Simulation summary

B3LYP gives B1 rubidium iodide a polycrystalline shear modulus G of 4.90 GPa, a tensile modulus (isotropic) of 12.4 GPa, a polycrystalline Poisson's ratio ν of 0.267, a C11 of 20.1 GPa, a C12 of 3.2 GPa and a C13 of 3.2 GPa. In the lab, RbI (Fm-3m) shows a shear modulus of 5 GPa, a Young's modulus of 13.04 GPa (NaCl structure, polycrystal, 298 K, Voigt-Reuss-Hill average of single-crystal constants, from single-crystal elastic constants), a Poisson's ratio of 0.298 (rock salt, 300 K, Hill average of measured single-crystal constants, ultrasonic pulse), a C11 of 25.8 GPa (on a single crystal) and a C12 of 3.6 GPa (NaCl structure, single crystal, 4.2 K, adiabatic).
CAM-B3LYP predicts that Zn2MoO4(SeO3) (space group P2_1, #4) (r2SCAN-optimized structure) has a computed energy band gap of 8.45 eV.